DFT results

According to DFT-r2SCAN, Na2PtS3 (sodium platinum sulfide) (C2/m) has a shortest Pt–S bond length of 2.41 Å and a shortest Na–S bond length of 2.71 Å.

At the DFT-r2SCAN level, CsMnS3C3N3 (P21/c) shows a valence-band hole effective mass at an angle of 12° to the reciprocal axis c* of 45 mₑ.

At the DFT-r2SCAN level, Sr3ZnGa2 intermetallic (Cmmm) shows a CIE L* of 83, an a* coordinate in CIELAB color space of 2, a color parameter b* of 1 and a chroma (C*_ab) of 2.

According to DFT-r2SCAN, Ti8C2N (C2/m) has an electric field gradient (EFG) V_zz at carbon nuclei of 1.43 ×10²¹ V/m², a (V_xx − V_yy)/V_zz at the C site of 0.03, an electric field gradient (EFG) V_zz at nitrogen nuclei of -0.83 ×10²¹ V/m², a (V_xx − V_yy)/V_zz at the N site of 0.80, an abs(C_Q) for N of 0.410 MHz and a highest-frequency N NQR line of 0.390 MHz.

At the DFT-r2SCAN level, Ba2NiIrGa6 (R-3m) shows an electric field gradient (EFG) V_zz at barium nuclei of -7.43 ×10²¹ V/m², a (V_xx − V_yy)/V_zz at the Ba site of 0.00, an abs(C_Q) for Ba of 42.4 MHz, a highest-frequency Ba NQR line of 21.2 MHz, an electric field gradient (EFG) V_zz at nickel nuclei of 2.72 ×10²¹ V/m² and a (V_xx − V_yy)/V_zz at the Ni site of 0.00.

According to DFT-r2SCAN, LaYNi4Sn2 intermetallic (P-6m2) (remark: metallic, and in good metals electrons carry most of the heat) has a B/G of 2.16, a longitudinal sound velocity of 4.14 km s⁻¹, a transverse sound velocity of 2.22 km s⁻¹, an average speed of sound of 2.48 km s⁻¹, a Debye temperature T_D of 277 K and a minimum phonon thermal conductivity of 0.67 W/(m K).

At the DFT-r2SCAN level, Ca2AgSn2 intermetallic (P4/mbm) shows a wavelength of the reflectance dip of 460 nm and a reflectance at the local minimum of the reflection spectrum of 42 %.

According to r2SCAN+rVV10, Pt2AuBi8 intermetallic (C2/m) has a D(E_F) with spin-orbit interaction of 0.55 per eV per atom.

According to DFT-r2SCAN, CaMg2Ag intermetallic (P4/nmm) has a reflectivity at 450 nm of 81 %, a reflectivity at 550 nm of 84 %, a reflectivity at 633 nm of 81 % and a reflectivity at 650 nm of 81 %.

At the r2SCAN+U level, FeCu5Y2Ba4O14 (Cmmm) shows an iron 3d occupation number per atom of 6.0, a mean energy of the filled iron 3d states measured from the Fermi level of -3.65 eV, an oxygen 2p occupation number per atom of 5.2 and a mean energy of the filled oxygen 2p states measured from the Fermi level of -2.36 eV.

At the DFT-r2SCAN level, Zr3CuAu2Al3 (P-62m) shows a shortest Cu–Al bond length of 2.59 Å, a shortest Au–Al bond length of 2.64 Å and a shortest Zr–Cu bond length of 2.76 Å.

At the r2SCAN+SOC level, CdTlSeCl (P3m1) shows a spin splitting of the valence band of 80 meV, a magnitude of the conduction-band spin splitting of 10 meV and a linear spin-splitting coefficient of the conduction band of 0.43 eV Å.

According to DFT-r2SCAN, Cu3RuS4 (copper ruthenium sulfide) (I-42m) has a volume per atom of 17.6 Å^3/atom.

According to r2SCAN+rVV10, CdBeTe2 (cadmium beryllium telluride) (Pmn21) has a shortest Be–Te bond length of 2.43 Å and a shortest Cd–Te bond length of 2.79 Å.

According to r2SCAN+rVV10, CuNi2Se3 (copper nickel selenide) (P21/m) has a volume per atom of 17.7 Å^3/atom.

At the r2SCAN+rVV10 level, Rb3ThPu2Se6 (C2/m) shows a spontaneous magnetization of 0.33 T and a spin polarization at the Fermi level of 100 %.

According to DFT-r2SCAN, Pt5Ag2Zn intermetallic (I4/mmm) has an unscreened intraband plasma energy of 4.21 eV, a minimum unscreened ħω_p over polarizations of 3.17 eV, a lowest plasmon energy of 23.96 eV, a plasmonic FOM (−Re ε/Im ε) at 633 nm of 0.50, a solar absorptance at zero transmittance of 31 % and a visible light transmittance of a 10 nm film of 17 %.

At the DFT-r2SCAN level, MgAuF6 (magnesium gold fluoride) (C2/c) shows an avg. Bader vol. (Mg) of 4.6 Å³, an avg. Bader vol. (Au) of 12.8 Å³ and an avg. Bader vol. (F) of 13.7 Å³.

At the r2SCAN shifted to the HSE06 gap level, Cu2KAsS3 (P-1) shows a refractive index n (λ → ∞) of 2.67, a high-frequency relative permittivity of 7.15, a real refractive index (589 nm) of 3.06, a Δn(λ → ∞) of 0.322, a double refraction for 589 nm light of 0.539 and a photon energy at which the direct absorption coefficient reaches 1 μm⁻¹ of 2.24 eV.

At the DFT-HSE06 level, PbClF (Pnma) shows a theoretical E_g^dir of 5.16 eV, a theoretical E_g^SOC of 4.36 eV and a theoretical minimum direct band gap with spin-orbit coupling of 4.60 eV. In the lab, PbClF (P4/nmm) shows an optical gap of 4.59 eV (single crystal, transmission edge).

At the r2SCAN+rVV10 level, Sc12Os3Br16 (P-1) shows a mean Bader charge on scandium atoms of 1.63 e, a mean Bader charge on osmium atoms of -2.67 e and a mean Bader charge on bromine atoms of -0.72 e.

At the DFT-r2SCAN level, LaYMg6 (P-6m2) shows a 400–700 nm absorption cross section per volume of a sphere in water in the small-particle limit of 23 μm²/μm³ and a 700–1350 nm absorption cross section per volume of a sphere in water in the small-particle limit of 5.3 μm²/μm³.

According to DFT-r2SCAN, Ni6InBi intermetallic (P4/mmm) has a mean Bader charge on nickel atoms of -0.14 e, a mean Bader charge on indium atoms of 0.54 e and a mean Bader charge on bismuth atoms of 0.33 e.

According to DFT-r2SCAN, Ru-99 Mossbauer data on Nb5NiRu6 intermetallic (Immm) has a mean IS (vs. metallic Ru) of -0.02 mm/s.

At the DFT-r2SCAN level, Li3Ge3P7 (P21/m) shows an effective electron mass at 4° to the a direction of 0.22 mₑ, an effective electron mass in the b direction of 0.47 mₑ and an electron m* at 4° relative to the a–b plane normal of 0.84 mₑ.

According to DFT-r2SCAN, Rb2NaDyF6 (rubidium sodium dysprosium fluoride) (Fm-3m) has an energy separation between the two highest valence bands of 0.00 eV.

According to DFT-r2SCAN, BiSc4PTe2 (P2/m) has an average interband dielectric loss factor ε″ over the 800–2500 nm band of 8.6.

According to DFT-r2SCAN, ScPt9In2 (P4/mmm) has a bulk modulus B_0 of 219 GPa.

According to DFT-r2SCAN, Cs2PtC4N4Cl2 (C2/c) has a mean Bader charge on cesium atoms of 0.91 e, a mean Bader charge on platinum atoms of 1.07 e, a mean Bader charge on carbon atoms of 0.87 e, a mean Bader charge on nitrogen atoms of -1.38 e and a mean Bader charge on chlorine atoms of -0.43 e.

According to DFT-r2SCAN, Zr3Ni2B2N3 (I4/mmm) has a Ni 3d partial density of states at the Fermi level per eV per Ni atom of 0.44, a Zr 4d partial density of states at the Fermi level per eV per Zr atom of 0.44, a B 2p partial density of states at the Fermi level per eV per B atom of 0.12 and a N 2p partial density of states at the Fermi level per eV per N atom of 0.079.

According to DFT-r2SCAN, Li5AsS4Br2 (Amm2) has an arsenic 4s occupation number per atom of 1.4, a centroid of the occupied As 4s PDOS (E_VBM = 0) of -12.47 eV, an arsenic 4p occupation number per atom of 2.7, a sulfur 3p occupation number per atom of 4.8, a centroid of the occupied S 3p PDOS (E_VBM = 0) of -1.64 eV and a bromine 4p occupation number per atom of 5.7.

At the DFT-r2SCAN level, Y3AgAu2Zn2In (Amm2) shows a resistivity–mean free path product along the worst axis of 34.5 ×10⁻¹⁶ Ω m².